Task: estimate the HSE06 result for AlGaMgSe4 (space group No. 82).
Answer: computed direct gap Eg^dir 3.37 eV, computed SOC-corrected band gap 3.25 eV and computed SOC-corrected minimum direct gap 3.25 eV

Task: estimate the HSE06 result for ZrAtBr2 (space group No. 40).
Answer: computed direct gap Eg^dir 0.85 eV

Task: estimate the HSE06 result for DySBr (space group No. 59) (remark: 4f levels left out).
Answer: computed direct gap Eg^dir 3.75 eV

Task: estimate the r2SCAN+rVV10 result for BiGaKH (space group No. 156).
Answer: computed direct gap Eg^dir 0.21 eV and computed SOC-corrected band gap 0.00 eV

Task: estimate the HSE06 result for Ag2SiO3 (space group P212121).
Answer: computed direct gap Eg^dir 2.02 eV and computed SOC-corrected band gap 2.00 eV

Q: What does HSE06 give for Ba2P2O7 (barium pyrophosphate) (space group No. 1)?
A: The computed direct gap Eg^dir is 7.32 eV and the computed SOC-corrected band gap is 7.22 eV.

Task: estimate the HSE06 result for UCu2Ca2S5 (space group No. 12).
Answer: computed direct gap Eg^dir 1.82 eV

Task: estimate the HSE06 result for P2Br4 (diphosphorus tetrabromide) (space group No. 2).
Answer: computed direct gap Eg^dir 2.97 eV and computed SOC-corrected band gap 2.89 eV

Task: estimate the HSE06 result for YAc3P2N6 (space group P-3m1).
Answer: computed direct gap Eg^dir 2.26 eV, computed SOC-corrected band gap 2.01 eV and computed SOC-corrected minimum direct gap 2.26 eV

Q: What does HSE06 give for Mo4URb6O18 (space group No. 15)?
A: The computed direct gap Eg^dir is 4.50 eV, the computed SOC-corrected band gap is 4.28 eV and the computed SOC-corrected minimum direct gap is 4.28 eV.

Task: estimate the HSE06 result for TiCrLaCaO6 (space group No. 7).
Answer: computed direct gap Eg^dir 3.77 eV

When WSb2O6 (P-1) is measured, the band gap is 2.42 eV (nanostructure, UV-vis absorption edge of a suspension).
Q: What does HSE06 give for WSb2O6 (space group No. 41)?
A: The computed direct gap Eg^dir is 2.69 eV, the computed SOC-corrected band gap is 2.63 eV and the computed SOC-corrected minimum direct gap is 2.68 eV.

Q: What does HSE06 give for NaPbFeO4 (space group Pmc21)?
A: The computed direct gap Eg^dir is 2.04 eV and the computed SOC-corrected band gap is 2.05 eV.

Q: What does HSE06 give for C12H12DyNaO12 (space group No. 20) (remark: 4f levels left out)?
A: The computed direct gap Eg^dir is 3.77 eV.

Task: estimate the HSE06 result for La3CF5 (space group No. 15).
Answer: computed direct gap Eg^dir 3.14 eV and computed SOC-corrected band gap 3.14 eV

Q: What does HSE06 give for Ca7CrN6 (space group Pbcn)?
A: The computed direct gap Eg^dir is 1.77 eV.